First-principles data

InSnI3 (C2/m) by BEEF-vdW -> average volume per atom 45.3 A^3/atom
Mg2HgZn2Te5 (R3m) by DFT-LDA -> average volume per atom 31.2 A^3/atom
orthorhombic zinc germanium nitride, ε_biax = +2.25% in the (001) plane by r2SCAN meta-GGA -> average volume per atom 11.7 A^3/atom [lab value: unstrained ZnGeN2 (Pna21): volume = 11.40 Å³/atom (diffraction)]
hexagonal BiAgBa (No. 194) by WC -> average volume per atom 32.1 A^3/atom [lab value: volume = 32.39 Å³/atom (diffraction)]